Volume: theory against experiment

beta-BBO (BaB2O4)
- calculated, GGA-PBEsol: 13.56 Å³/atom
- calculated, r2SCAN+rVV10: 13.5 Å³/atom
- calculated, HSE: 14.01 Å³/atom
- calculated, PET-OMat-S (machine-learned potential): 14.41 Å³/atom
- calculated, r²SCAN: 13.79 Å³/atom
- experiment: 13.72 Å³/atom (298 K, diffraction)
- experiment: 13.85 Å³/atom (173 K, diffraction)

Ho4GaSbS9 (Aea2)
- calculated, HSE: 21.66 Å³/atom
- calculated, r²SCAN: 21.71 Å³/atom
- experiment: 21.48 Å³/atom (293 K, diffraction)

Na9Sn4 (Cmcm)
- calculated, PET-OMat-S (machine-learned potential): 28.9 Å³/atom
- calculated, GGA-PBEsol: 27.77 Å³/atom
- calculated, r²SCAN: 27.95 Å³/atom
- calculated, GGA-PBE: 28.77 Å³/atom
- calculated, PET-MAD-S 1.6 (machine-learned potential): 27.8 Å³/atom
- experiment: 28.99 Å³/atom (diffraction)

C4H12Cu2F4N2O4 (C2/c)
- calculated, r2SCAN+rVV10: 8.88 Å³/atom
- experiment: 9.65 Å³/atom (298 K, diffraction)